Relaxed structures from a DFT study of Pt on Te's site in TeO2 (P41212)

They can include metastable forms and reference structures, such as a clean host or a free molecule. Learned potentials proposed many of the starting structures, and made any amorphous part.

A periodic cell (O32PtTe15, charge +3, net moment 1 μB), relaxed in HSE06 with forces of up to 0.12 eV/Å left:
48
Lattice="-9.6885 0 0 0 -9.6885 0 -4.8443 -4.8443 7.7035" pbc="T T T"
Te -9.496 -4.642 0.021
O -8.059 -6.083 0.54
O -3.114 -5.837 0.518
O -3.03 -1.045 0.549
O -8.04 -1.136 0.697
Pt -9.711 -9.86 0.756
O -4.205 -8.284 1.317
O -4.26 -3.468 1.419
O -8.869 -3.579 1.455
Te -2.607 -7.061 1.84
Te -2.678 -2.347 1.843
O -9.274 -8.438 1.924
Te -7.254 -2.371 1.906
Te -7.396 -7.096 1.955
O -6.031 -10.39 2.345
O -10.923 -5.554 2.397
O -6.036 -5.62 2.371
O -10.488 -10.554 2.459
O -3.527 -11.308 3.334
O -3.631 -6.595 3.33
O -8.456 -6.548 3.4
O -8.165 -11.568 3.572
Te -4.991 -9.813 3.786
Te -4.952 -5.073 3.813
Te -9.859 -5.036 3.839
Te -9.755 -9.574 3.934
O -6.612 -3.822 4.245
O -11.398 -8.597 4.31
O -6.579 -8.576 4.403
O -11.512 -3.749 4.377
O -5.594 -11.072 5.062
O -10.302 -10.961 5.209
O -10.401 -6.193 5.211
O -5.426 -6.185 5.226
Te -7.293 -12.132 5.276
Te -11.815 -12.099 5.626
Te -11.975 -7.419 5.741
Te -7.018 -7.358 5.775
O -8.449 -4.069 6.199
O -13.249 -9.04 6.26
O -8.465 -8.907 6.305
O -4.627 -13.643 6.806
O -5.729 -13.092 7.128
O -10.981 -12.869 7.11
O -10.938 -7.906 7.205
O -5.931 -7.843 7.242
Te -9.521 -14.305 7.627
Te -9.53 -9.511 7.695

A periodic cell (O32PtTe15, charge +2), relaxed in HSE06 with forces of up to 0.33 eV/Å left:
48
Lattice="-9.6885 0 0 0 -9.6885 0 -4.8443 -4.8443 7.7035" pbc="T T T"
Te -9.501 -4.675 0.024
Te -4.678 -4.687 0.009
O -7.988 -6.021 0.541
O -3.103 -5.905 0.525
O -3.064 -1.081 0.483
Pt -9.713 -9.606 0.568
O -8.145 -1.088 0.709
O -4.195 -8.329 1.336
O -4.188 -3.497 1.411
O -8.96 -3.579 1.461
Te -2.626 -2.321 1.808
O -9.225 -8.317 1.871
Te -2.582 -7.092 1.874
Te -7.376 -2.304 1.936
Te -7.403 -7.094 1.951
O -10.517 -10.409 2.288
O -6.037 -10.389 2.345
O -10.916 -5.575 2.409
O -5.998 -5.615 2.405
O -3.497 -11.288 3.289
O -3.611 -6.62 3.356
O -8.423 -6.498 3.405
O -8.207 -11.555 3.607
Te -5.001 -9.822 3.789
Te -9.749 -9.658 3.865
Te -4.959 -5.097 3.879
Te -9.861 -5.027 3.85
O -11.379 -8.609 4.3
O -6.599 -3.844 4.296
O -6.61 -8.616 4.374
O -11.561 -3.797 4.399
O -5.534 -11.09 5.079
O -10.367 -11.004 5.12
O -10.373 -6.196 5.22
O -5.453 -6.248 5.255
Te -7.182 -12.225 5.461
Te -11.869 -12.127 5.632
Te -11.947 -7.46 5.741
Te -7.063 -7.424 5.763
O -8.45 -4.081 6.222
O -13.253 -9.032 6.273
O -8.461 -8.992 6.289
O -4.522 -13.481 6.646
O -10.97 -12.851 7.1
O -5.735 -12.907 7.095
O -10.887 -7.957 7.182
O -6.007 -7.96 7.222
Te -9.535 -14.323 7.644

A periodic cell (O32PtTe15, charge +1, net moment 1 μB), relaxed in HSE06 with forces of up to 0.11 eV/Å left:
48
Lattice="-9.6885 0 0 0 -9.6885 0 -4.8443 -4.8443 7.7035" pbc="T T T"
Te -4.641 -9.55 0.018
O -7.935 -1.018 0.407
O -3.089 -5.995 0.499
O -3.185 -1.199 0.534
O -8.004 -6.055 0.621
O -8.997 -3.487 1.349
O -4.153 -8.383 1.409
O -4.175 -3.614 1.439
O -9.191 -8.669 1.673
Te -7.477 -2.153 1.847
Te -2.556 -7.105 1.911
Te -2.624 -2.302 1.946
Te -7.295 -6.994 2.049
O -6.122 -10.342 2.422
O -10.882 -5.546 2.425
O -11.141 -10.37 2.516
O -6.069 -5.524 2.468
O -8.604 -11.336 3.255
O -3.636 -6.546 3.332
O -3.761 -11.493 3.356
O -8.467 -6.558 3.435
Te -9.894 -9.798 3.748
Te -5.013 -9.858 3.849
Te -9.822 -4.975 3.85
Te -4.952 -5.042 3.952
O -6.634 -8.577 4.341
O -11.4 -3.609 4.266
O -11.379 -8.464 4.37
O -6.487 -3.744 4.444
O -10.37 -10.902 5.242
O -5.525 -6.268 5.205
O -5.507 -10.948 5.286
O -10.395 -6.022 5.283
Te -11.838 -12.139 5.662
Te -7.138 -7.459 5.763
Te -11.946 -7.396 5.797
Te -6.996 -12.32 5.861
O -3.799 -4.333 6.036
O -13.213 -9.001 6.298
O -8.444 -9.019 6.266
O -8.321 -4.16 6.358
O -10.888 -12.847 7.082
O -6.03 -8.025 7.168
O -10.827 -7.927 7.202
O -5.852 -12.777 7.293
Pt -14.114 -14.118 7.702
Te -14.388 -9.488 7.682
Te -9.526 -9.529 7.699

A periodic cell (O32PtTe15, net moment 2 μB), relaxed in HSE06 with forces of up to 0.12 eV/Å left:
48
Lattice="-9.6885 0 0 0 -9.6885 0 -4.8443 -4.8443 7.7035" pbc="T T T"
Te -4.653 -9.559 0.011
O -7.887 -0.982 0.414
O -3.104 -6.022 0.506
O -3.166 -1.196 0.538
O -8.055 -6.069 0.629
O -8.995 -3.488 1.332
O -4.171 -8.404 1.413
O -4.171 -3.623 1.42
O -9.233 -8.649 1.746
Te -7.469 -2.144 1.835
Te -2.561 -7.131 1.915
Te -2.605 -2.289 1.952
Te -7.375 -7.053 2.05
O -6.121 -10.331 2.433
O -10.879 -5.562 2.421
O -6.113 -5.588 2.468
O -11.148 -10.386 2.553
O -3.779 -11.5 3.341
O -8.599 -11.372 3.252
O -3.64 -6.576 3.333
O -8.489 -6.566 3.47
Te -9.892 -9.827 3.795
Te -4.996 -9.844 3.843
Te -9.83 -4.975 3.848
Te -4.966 -5.031 3.922
O -11.405 -3.619 4.222
O -6.626 -8.57 4.343
O -11.402 -8.458 4.371
O -6.512 -3.731 4.442
O -5.536 -6.251 5.193
O -10.435 -10.951 5.258
O -5.504 -10.931 5.274
O -10.412 -6.005 5.291
Te -11.915 -12.236 5.669
Te -11.969 -7.398 5.796
Te -7.12 -7.437 5.758
Te -6.985 -12.308 5.87
O -3.75 -4.346 5.948
O -13.222 -9.018 6.296
O -8.438 -9.022 6.28
O -8.316 -4.156 6.375
O -10.906 -12.908 7.077
O -6.017 -8.01 7.158
O -10.839 -7.94 7.191
O -5.807 -12.725 7.276
Pt -14.017 -14.023 7.7
Te -14.392 -9.502 7.683
Te -9.536 -9.543 7.694

A periodic cell (O32PtTe15, charge -1, net moment 1 μB), relaxed in HSE06:
48
Lattice="-9.6885 0 0 0 -9.6885 0 -4.8443 -4.8443 7.7035" pbc="T T T"
Pt -9.233 -9.232 0.001
Te -9.567 -4.687 0.01
Te -4.702 -4.702 0.002
O -7.917 -1.006 0.435
O -3.115 -6.026 0.525
O -3.129 -1.165 0.529
O -8.125 -6.087 0.623
O -4.192 -8.412 1.388
O -4.167 -3.594 1.4
O -9.003 -3.522 1.364
O -9.13 -8.48 1.795
Te -2.577 -7.165 1.913
Te -2.566 -2.257 1.937
Te -7.476 -2.151 1.852
Te -7.546 -7.209 2.012
O -6.118 -10.331 2.447
O -10.877 -5.601 2.415
O -11.06 -10.377 2.498
O -6.144 -5.595 2.45
O -3.738 -11.457 3.323
O -8.576 -11.392 3.288
O -3.655 -6.615 3.329
O -8.492 -6.579 3.508
Te -5.016 -5.048 3.835
Te -9.893 -9.861 3.87
Te -4.995 -9.839 3.853
Te -9.847 -5.003 3.853
O -11.425 -3.649 4.198
O -6.614 -8.584 4.384
O -11.46 -8.501 4.376
O -6.548 -3.733 4.418
O -5.532 -6.218 5.206
O -10.44 -10.99 5.254
O -5.486 -10.964 5.258
O -10.445 -6.035 5.289
Te -12.054 -12.39 5.693
Te -12.01 -7.421 5.792
Te -7.102 -7.41 5.769
Te -6.996 -12.32 5.853
O -13.327 -4.285 5.91
O -13.259 -9.036 6.316
O -8.441 -9.011 6.306
O -8.368 -4.158 6.341
O -10.934 -12.97 7.082
O -10.873 -7.959 7.181
O -6.011 -7.973 7.177
O -5.853 -12.761 7.271
Te -9.532 -14.41 7.696

A periodic cell (O32PtTe15, charge -2), relaxed in HSE06:
48
Lattice="-9.6885 0 0 0 -9.6885 0 -4.8443 -4.8443 7.7035" pbc="T T T"
Pt -9.111 -9.107 0.003
Te -9.587 -4.668 0.013
Te -4.711 -4.708 0.003
O -3.112 -6.034 0.524
O -3.094 -1.161 0.547
O -7.866 -0.954 0.464
O -8.193 -6.052 0.66
O -9.025 -3.48 1.348
O -4.183 -8.422 1.385
O -4.163 -3.593 1.387
O -9.288 -8.434 1.897
Te -2.554 -7.18 1.898
Te -7.469 -2.132 1.855
Te -7.7 -7.297 1.987
Te -2.543 -2.245 1.962
O -10.846 -5.611 2.406
O -6.118 -5.633 2.401
O -6.106 -10.321 2.452
O -11.081 -10.388 2.559
O -3.758 -11.465 3.321
O -8.563 -11.384 3.296
O -3.616 -6.621 3.321
O -8.471 -6.549 3.542
Te -5.013 -5.065 3.772
Te -9.908 -9.86 3.935
Te -4.983 -9.826 3.854
Te -9.836 -4.992 3.854
O -11.401 -3.635 4.164
O -6.627 -8.611 4.388
O -11.469 -8.468 4.385
O -6.541 -3.725 4.411
O -5.541 -6.247 5.14
O -10.478 -10.972 5.298
O -5.474 -10.956 5.252
O -10.453 -6.009 5.297
Te -12.145 -12.544 5.718
Te -7.092 -7.389 5.742
Te -6.976 -12.314 5.848
Te -12.027 -7.4 5.805
O -13.286 -4.442 5.812
O -13.273 -9.026 6.318
O -8.443 -9.002 6.32
O -8.328 -4.178 6.357
O -10.901 -13.038 7.044
O -5.803 -12.708 7.245
O -10.886 -7.957 7.183
O -6.01 -7.938 7.159
Te -9.514 -14.429 7.694

A periodic cell (O32PtTe15, charge -3, net moment 1 μB), relaxed in HSE06 with forces of up to 0.19 eV/Å left:
48
Lattice="-9.6885 0 0 0 -9.6885 0 -4.8443 -4.8443 7.7035" pbc="T T T"
Pt -8.97 -8.968 0.003
Te -9.588 -4.699 0.017
Te -4.707 -4.706 0.001
O -3.129 -6.014 0.535
O -7.858 -1.215 0.468
O -3.103 -1.161 0.552
O -8.124 -5.953 0.674
O -4.183 -8.434 1.376
O -4.152 -3.586 1.383
O -9.085 -3.54 1.398
O -9.339 -8.297 1.896
Te -2.548 -7.175 1.886
Te -7.457 -2.289 1.897
Te -7.72 -7.286 1.953
Te -2.541 -2.237 1.969
O -10.842 -5.615 2.405
O -6.059 -5.607 2.386
O -6.128 -10.374 2.451
O -11.087 -10.369 2.56
O -3.76 -11.474 3.328
O -8.588 -11.423 3.289
O -3.606 -6.6 3.317
O -8.419 -6.487 3.55
Te -5.007 -5.045 3.783
Te -9.887 -9.851 3.923
Te -5.021 -9.865 3.853
Te -9.826 -4.981 3.852
O -11.335 -3.577 4.157
O -6.631 -8.604 4.378
O -11.444 -8.452 4.389
O -6.578 -3.746 4.417
O -5.523 -6.245 5.146
O -5.531 -10.972 5.254
O -10.449 -10.905 5.32
O -10.46 -5.998 5.299
Te -7.082 -7.384 5.736
Te -12.132 -12.563 5.752
Te -7.133 -12.301 5.806
Te -12.019 -7.393 5.818
O -13.144 -4.493 5.812
O -13.279 -9.027 6.328
O -8.433 -8.995 6.322
O -8.385 -4.24 6.306
O -10.8 -12.97 7.031
O -6.062 -12.7 7.238
O -10.86 -7.973 7.171
O -6.008 -7.949 7.154
Te -9.543 -14.432 7.688

A periodic cell (O32PtTe15, charge -4), relaxed in HSE06 with forces of up to 0.14 eV/Å left:
48
Lattice="-9.6885 0 0 0 -9.6885 0 -4.8443 -4.8443 7.7035" pbc="T T T"
Te -4.606 -4.72 0.057
O -7.852 -1.209 0.344
O -2.932 -6.063 0.426
O -3.008 -1.076 0.496
O -8.223 -6.178 0.609
Te -1.336 -1.561 1.23
O -4.084 -8.366 1.283
O -8.949 -3.604 1.274
O -4.072 -3.743 1.488
Te -2.458 -7.171 1.861
Te -7.382 -2.269 1.851
O -9.186 -8.303 2.116
Te -7.651 -7.287 2.098
O -6.021 -5.487 2.246
O -10.812 -5.609 2.439
O -6.029 -10.531 2.497
O -11.197 -10.073 2.791
O -8.695 -11.349 3.021
O -3.587 -6.561 3.211
O -8.297 -6.27 3.561
Te -4.907 -4.954 3.604
O -3.759 -11.643 3.837
Te -4.815 -10.156 3.93
Te -9.884 -4.881 3.897
Te -9.775 -9.698 4.014
O -6.761 -8.481 4.225
O -11.42 -3.646 4.233
O -6.553 -3.592 4.262
O -11.313 -8.402 4.517
O -5.536 -6.161 4.929
O -10.265 -10.968 5.263
O -10.462 -5.985 5.321
O -5.711 -10.835 5.461
Te -7.065 -7.302 5.605
Te -12.092 -12.411 5.733
Te -7.082 -12.415 5.822
Te -11.995 -7.369 5.904
O -13.274 -4.16 6.011
O -8.47 -4.259 6.148
O -13.152 -9.139 6.316
O -8.424 -8.876 6.358
O -5.872 -7.96 6.929
O -10.852 -13.055 7.097
O -6.047 -13.147 7.187
O -10.868 -7.911 7.286
Pt -14.362 -4.966 7.566
Te -9.491 -14.419 7.667
Te -14.376 -9.638 7.662

A periodic cell (O32PtTe15, charge +4), relaxed in HSE06 with forces of up to 0.14 eV/Å left:
48
Lattice="-9.6885 0 0 0 -9.6885 0 -4.8443 -4.8443 7.7035" pbc="T T T"
Te -4.667 -4.676 0.002
Te -9.503 -4.628 0.017
O -8.08 -6.075 0.517
O -3.105 -5.867 0.527
O -3.007 -1.033 0.46
Pt -9.658 -9.567 0.635
O -8.172 -1.165 0.723
O -4.238 -8.306 1.299
O -4.192 -3.448 1.379
O -8.945 -3.62 1.473
Te -2.635 -7.113 1.843
Te -2.646 -2.293 1.802
O -8.953 -8.41 1.931
Te -7.326 -2.292 1.944
Te -7.404 -7 1.986
O -10.512 -10.375 2.324
O -6.046 -10.416 2.311
O -5.953 -5.671 2.402
O -10.898 -5.616 2.374
O -3.53 -11.254 3.282
O -3.609 -6.642 3.368
O -8.375 -6.401 3.445
O -8.173 -11.598 3.662
Te -4.994 -9.826 3.753
Te -9.936 -5.004 3.839
Te -9.787 -9.679 3.941
Te -4.934 -5.131 3.925
O -11.381 -8.61 4.319
O -6.65 -8.53 4.256
O -6.535 -3.851 4.301
O -11.556 -3.787 4.358
O -5.588 -11.024 5.072
O -10.394 -11.027 5.175
O -10.417 -6.176 5.218
O -5.436 -6.271 5.311
Te -7.216 -12.206 5.389
Te -11.887 -12.165 5.655
Te -11.95 -7.444 5.743
Te -7.078 -7.441 5.728
O -8.518 -4.072 6.137
O -13.299 -9.02 6.248
O -8.49 -8.998 6.235
O -4.475 -13.452 6.699
O -11.025 -12.921 7.111
O -5.622 -12.869 7.182
O -6.053 -8.102 7.218
O -10.91 -7.96 7.188
Te -9.522 -14.341 7.605

A periodic cell (O32PtTe15, charge +4), relaxed in HSE06 with forces of up to 0.23 eV/Å left:
48
Lattice="-9.6885 0 0 0 -9.6885 0 -4.8443 -4.8443 7.7035" pbc="T T T"
Te -9.434 -4.615 0.057
O -8.165 -6.125 0.534
O -3.125 -5.837 0.505
O -3.02 -1.042 0.517
Pt -9.657 -9.769 0.742
O -8.054 -1.148 0.708
O -4.215 -8.279 1.301
O -4.251 -3.458 1.406
O -8.864 -3.587 1.488
Te -2.633 -7.071 1.825
Te -2.678 -2.332 1.817
O -9.26 -8.363 1.944
Te -7.202 -2.319 1.93
Te -7.425 -7.116 1.995
O -6.004 -10.399 2.334
O -10.877 -5.545 2.331
O -10.453 -10.518 2.405
O -6.05 -5.646 2.387
O -3.523 -11.289 3.322
O -3.615 -6.591 3.337
O -8.431 -6.546 3.456
O -8.142 -11.554 3.583
Te -4.958 -9.837 3.795
Te -4.979 -5.103 3.845
Te -9.878 -4.992 3.807
Te -9.749 -9.581 3.924
O -11.396 -8.61 4.303
O -6.608 -8.555 4.314
O -11.514 -3.765 4.332
O -6.594 -3.807 4.255
O -5.59 -11.047 5.091
O -10.299 -10.99 5.169
O -10.418 -6.172 5.181
Te -7.305 -12.135 5.289
O -5.458 -6.214 5.272
Te -11.809 -12.112 5.596
Te -11.928 -7.388 5.709
Te -7.05 -7.429 5.74
O -8.455 -4.064 6.169
O -13.259 -9.058 6.268
O -8.494 -8.94 6.261
O -4.611 -13.548 6.779
O -10.989 -12.879 7.083
O -5.714 -13.063 7.187
O -6.008 -8.073 7.238
O -10.923 -7.896 7.183
Te -9.522 -14.301 7.606
Te -9.535 -9.509 7.694

A periodic cell (O32PtTe15, charge +1, net moment 3 μB), relaxed in HSE06:
48
Lattice="-9.6885 0 0 0 -9.6885 0 -4.8443 -4.8443 7.7035" pbc="T T T"
Te -4.643 -9.556 0.023
O -8.025 -0.982 0.431
O -3.087 -6.019 0.497
O -3.17 -1.183 0.549
O -8.055 -6.061 0.628
O -9.004 -3.469 1.334
O -4.173 -8.395 1.42
O -4.165 -3.616 1.432
O -9.227 -8.598 1.741
Te -2.56 -7.12 1.917
Te -7.49 -2.172 1.876
Te -2.604 -2.288 1.955
Te -7.347 -7.024 2.051
O -6.134 -10.356 2.421
O -10.882 -5.566 2.422
O -6.098 -5.554 2.44
O -11.107 -10.387 2.543
O -8.581 -11.385 3.299
O -3.645 -6.565 3.333
O -3.757 -11.487 3.358
O -8.467 -6.555 3.47
Te -5.019 -9.864 3.849
Te -9.89 -9.802 3.806
Te -9.831 -4.984 3.85
Te -4.955 -5.041 3.899
O -11.394 -3.607 4.23
O -6.629 -8.577 4.339
O -11.4 -8.475 4.37
O -6.534 -3.723 4.399
O -5.543 -6.238 5.179
O -5.52 -10.962 5.286
O -10.399 -10.933 5.273
O -10.415 -6.023 5.285
Te -11.87 -12.193 5.66
Te -7.015 -12.333 5.83
Te -11.961 -7.401 5.791
Te -7.127 -7.443 5.754
O -13.42 -4.365 5.961
O -13.227 -9.021 6.286
O -8.446 -9.012 6.273
O -8.304 -4.165 6.37
O -10.897 -12.899 7.075
O -6.015 -8.012 7.152
O -10.851 -7.928 7.204
O -5.819 -12.867 7.267
Pt -14.024 -14.027 7.702
Te -14.395 -9.49 7.676
Te -9.527 -9.531 7.701

A periodic cell (O32PtTe15, charge +4), relaxed in DD-RSH-CAM with forces of up to 0.18 eV/Å left:
48
Lattice="-9.6885 0 0 0 -9.6885 0 -4.8443 -4.8443 7.7035" pbc="T T T"
Te -4.708 -4.626 0.008
Te -9.307 -4.505 0.136
O -3.083 -0.982 0.484
Pt -9.649 -9.582 0.638
O -8.439 -6.107 0.554
O -3.182 -5.757 0.565
O -8.095 -1.101 0.862
O -4.185 -8.216 1.224
O -4.247 -3.37 1.338
O -8.868 -3.547 1.575
Te -2.636 -7.042 1.775
Te -2.703 -2.244 1.765
O -9.237 -8.317 1.973
Te -7.552 -7.106 2.021
Te -7.16 -2.165 2.02
O -10.8 -5.492 2.247
O -10.517 -10.407 2.304
O -5.97 -10.332 2.37
O -6.068 -5.727 2.474
O -3.528 -11.237 3.269
O -3.547 -6.598 3.311
O -8.418 -6.531 3.519
O -8.02 -11.605 3.717
Te -4.924 -9.854 3.845
Te -9.91 -4.92 3.769
Te -9.814 -9.653 3.867
Te -5.02 -5.206 3.929
O -6.647 -8.677 4.337
O -11.368 -8.579 4.271
O -11.529 -3.791 4.295
O -6.527 -3.923 4.391
O -5.511 -11.104 5.068
O -10.432 -11.019 5.056
O -10.446 -6.124 5.111
O -5.475 -6.431 5.262
Te -7.175 -12.25 5.426
Te -11.868 -12.16 5.563
Te -11.848 -7.342 5.634
Te -7.043 -7.61 5.764
O -8.518 -4.04 6.124
O -13.257 -9.096 6.308
O -8.508 -8.995 6.259
O -4.457 -13.491 6.716
O -10.979 -12.843 7.021
O -10.866 -7.897 7.074
O -5.656 -13.013 7.203
O -6.047 -8.517 7.289
Te -9.534 -14.24 7.579

A periodic cell (O32PtTe15, charge +3, net moment 1 μB), relaxed in DD-RSH-CAM with forces of up to 0.19 eV/Å left:
48
Lattice="-9.6885 0 0 0 -9.6885 0 -4.8443 -4.8443 7.7035" pbc="T T T"
Te -9.469 -4.611 0.018
O -8.071 -6.052 0.574
O -3.138 -5.778 0.574
O -3.04 -1.015 0.569
Pt -9.736 -9.856 0.798
O -8.061 -1.093 0.763
O -4.177 -8.251 1.269
O -8.858 -3.545 1.426
O -4.272 -3.425 1.381
Te -2.623 -7.033 1.831
Te -2.723 -2.33 1.829
O -9.277 -8.443 1.945
Te -7.271 -2.342 1.909
Te -7.411 -7.066 1.961
O -6.052 -10.397 2.367
O -10.941 -5.565 2.424
O -6.06 -5.639 2.395
O -10.484 -10.541 2.482
O -3.567 -11.311 3.306
O -3.657 -6.592 3.298
O -8.479 -6.542 3.38
O -8.133 -11.621 3.582
Te -5.015 -9.841 3.789
Te -9.868 -5.053 3.832
Te -4.972 -5.108 3.814
Te -9.771 -9.575 3.936
O -11.383 -8.602 4.322
O -6.586 -3.858 4.281
O -6.565 -8.617 4.43
O -11.472 -3.745 4.389
O -5.608 -11.108 5.029
O -10.317 -10.954 5.18
O -10.421 -6.204 5.175
O -5.442 -6.231 5.189
Te -7.277 -12.166 5.262
Te -11.779 -12.107 5.62
Te -11.951 -7.427 5.732
Te -6.997 -7.395 5.768
O -8.445 -4.082 6.193
O -13.207 -9.018 6.295
O -8.435 -8.908 6.333
O -4.644 -13.678 6.843
O -5.739 -13.138 7.117
O -10.929 -12.845 7.083
O -10.894 -7.909 7.151
O -5.906 -7.858 7.209
Te -9.503 -14.272 7.616
Te -9.522 -9.48 7.69

A periodic cell (O32PtTe15, charge +2), relaxed in DD-RSH-CAM with forces of up to 0.21 eV/Å left:
48
Lattice="-9.6885 0 0 0 -9.6885 0 -4.8443 -4.8443 7.7035" pbc="T T T"
Te -4.663 -4.67 0.002
Te -9.475 -4.649 0.024
O -3.078 -1.057 0.513
Pt -9.734 -9.593 0.598
O -7.993 -5.987 0.567
O -3.121 -5.864 0.567
O -8.161 -1.043 0.761
O -4.175 -8.304 1.305
O -8.95 -3.547 1.433
O -4.186 -3.472 1.373
Te -2.668 -2.31 1.807
O -9.22 -8.292 1.855
Te -7.427 -7.075 1.942
Te -2.598 -7.066 1.868
Te -7.407 -2.265 1.945
O -10.54 -10.394 2.312
O -6.053 -10.394 2.369
O -10.935 -5.586 2.433
O -6.027 -5.632 2.433
O -3.532 -11.294 3.27
O -3.636 -6.61 3.325
O -8.441 -6.486 3.378
O -8.203 -11.567 3.607
Te -5.025 -9.852 3.797
Te -9.868 -5.051 3.841
Te -9.766 -9.675 3.862
Te -4.977 -5.126 3.877
O -11.358 -8.63 4.328
O -6.584 -3.868 4.33
O -6.592 -8.653 4.406
O -11.527 -3.804 4.407
O -5.543 -11.125 5.053
O -10.38 -11.017 5.077
O -5.476 -6.28 5.218
O -10.382 -6.215 5.184
Te -7.154 -12.259 5.474
Te -11.836 -12.15 5.62
Te -11.916 -7.476 5.734
Te -7.043 -7.457 5.76
O -8.425 -4.079 6.244
O -13.217 -9.012 6.307
O -8.432 -8.994 6.311
O -4.543 -13.486 6.672
O -5.757 -12.941 7.077
O -10.921 -12.839 7.065
O -10.84 -7.965 7.138
O -5.979 -7.963 7.193
Te -9.51 -14.298 7.644

A periodic cell (O32PtTe15, charge +1, net moment 1 μB), relaxed in DD-RSH-CAM with forces of up to 0.22 eV/Å left:
48
Lattice="-9.6885 0 0 0 -9.6885 0 -4.8443 -4.8443 7.7035" pbc="T T T"
Te -4.62 -9.528 0.018
Pt -9.279 -9.292 0.005
O -3.105 -5.964 0.53
O -7.958 -1.021 0.466
O -8.039 -6.03 0.638
O -3.196 -1.159 0.563
O -9 -3.473 1.337
O -4.151 -8.363 1.382
O -4.164 -3.58 1.402
O -9.184 -8.666 1.711
Te -2.586 -7.087 1.906
Te -2.65 -2.277 1.939
Te -7.509 -2.137 1.874
Te -7.35 -6.984 2.037
O -11.145 -10.375 2.52
O -6.151 -10.367 2.465
O -10.925 -5.557 2.465
O -6.116 -5.543 2.46
O -3.771 -11.473 3.328
O -8.642 -11.319 3.251
O -3.69 -6.56 3.293
O -8.485 -6.537 3.421
Te -9.9 -9.784 3.712
Te -5.038 -9.887 3.857
Te -4.982 -5.07 3.895
Te -9.85 -4.998 3.852
O -11.371 -3.596 4.294
O -6.612 -8.593 4.369
O -11.381 -8.505 4.395
O -6.48 -3.78 4.479
O -10.343 -10.884 5.207
O -5.527 -6.266 5.159
O -5.515 -10.988 5.262
O -10.423 -6.046 5.255
Te -11.761 -12.105 5.653
Te -7.101 -7.466 5.756
Te -11.927 -7.429 5.798
Te -6.974 -12.357 5.862
O -13.431 -4.412 6.089
O -13.19 -8.996 6.334
O -8.4 -8.994 6.288
O -8.302 -4.159 6.381
O -10.833 -12.818 7.054
O -5.98 -8.002 7.132
O -10.794 -7.946 7.162
O -5.842 -12.804 7.28
Te -14.378 -9.459 7.687
Te -9.491 -9.499 7.685

A periodic cell (O32PtTe15, net moment 2 μB), relaxed in DD-RSH-CAM with forces of up to 0.28 eV/Å left:
48
Lattice="-9.6885 0 0 0 -9.6885 0 -4.8443 -4.8443 7.7035" pbc="T T T"
Te -4.625 -9.538 0.008
Pt -9.161 -9.168 0.001
O -7.891 -0.967 0.439
O -3.122 -5.99 0.54
O -3.165 -1.159 0.568
O -8.059 -6.029 0.664
O -8.988 -3.46 1.304
O -4.166 -8.381 1.382
O -4.159 -3.588 1.39
O -9.25 -8.631 1.723
Te -7.491 -2.117 1.834
Te -2.589 -7.111 1.913
Te -2.629 -2.264 1.952
Te -7.39 -7.016 2.059
O -10.907 -5.583 2.447
O -6.15 -10.339 2.462
O -6.126 -5.594 2.506
O -11.16 -10.395 2.572
O -8.634 -11.351 3.214
O -3.797 -11.479 3.311
O -3.669 -6.577 3.309
O -8.507 -6.554 3.452
Te -9.921 -9.852 3.807
Te -5.019 -9.864 3.841
Te -9.858 -5 3.848
Te -4.977 -5.051 3.929
O -11.401 -3.644 4.238
O -6.61 -8.586 4.37
O -11.406 -8.493 4.397
O -6.491 -3.766 4.472
O -10.452 -10.982 5.229
O -5.515 -10.957 5.242
O -5.541 -6.265 5.176
O -10.428 -6.037 5.262
Te -11.9 -12.274 5.668
Te -7.094 -7.46 5.758
Te -11.948 -7.425 5.798
Te -6.957 -12.331 5.865
O -13.424 -4.347 5.966
O -13.201 -9.012 6.324
O -8.405 -9.009 6.31
O -8.288 -4.147 6.4
O -10.873 -12.921 7.047
O -5.982 -8.012 7.129
O -5.791 -12.732 7.242
O -10.808 -7.959 7.156
Te -14.37 -9.475 7.684
Te -9.511 -9.518 7.694

A periodic cell (O32PtTe15, charge -1, net moment 1 μB), relaxed in DD-RSH-CAM with forces of up to 0.10 eV/Å left:
48
Lattice="-9.6885 0 0 0 -9.6885 0 -4.8443 -4.8443 7.7035" pbc="T T T"
Pt -9.222 -9.22 0.001
Te -9.548 -4.662 0.013
Te -4.673 -4.672 0.002
O -7.921 -0.983 0.465
O -3.132 -5.995 0.56
O -3.131 -1.132 0.556
O -8.143 -6.047 0.664
O -8.995 -3.491 1.335
O -4.19 -8.388 1.358
O -4.156 -3.558 1.372
O -9.131 -8.436 1.77
Te -2.605 -7.145 1.913
Te -2.589 -2.231 1.936
Te -7.499 -2.126 1.853
Te -7.584 -7.191 2.012
O -10.909 -5.623 2.442
O -11.08 -10.38 2.513
O -6.148 -10.344 2.476
O -6.164 -5.602 2.488
O -8.611 -11.365 3.248
O -3.758 -11.438 3.295
O -3.682 -6.617 3.309
O -8.518 -6.573 3.492
Te -5.031 -5.074 3.839
Te -9.918 -9.876 3.866
Te -5.02 -9.864 3.853
Te -9.878 -5.034 3.853
O -11.418 -3.676 4.214
O -6.596 -8.604 4.411
O -11.462 -8.529 4.397
O -6.522 -3.768 4.458
O -10.447 -11.011 5.216
O -5.5 -10.994 5.228
O -5.536 -6.238 5.191
O -10.467 -6.066 5.263
Te -12.036 -12.429 5.692
Te -11.99 -7.45 5.792
Te -7.076 -7.433 5.769
Te -6.971 -12.343 5.851
O -13.283 -4.287 5.936
O -13.236 -9.033 6.347
O -8.405 -8.999 6.334
O -8.338 -4.15 6.37
O -10.893 -12.987 7.042
O -10.842 -7.976 7.146
O -5.979 -7.975 7.15
O -5.83 -12.764 7.241
Te -9.507 -14.391 7.693
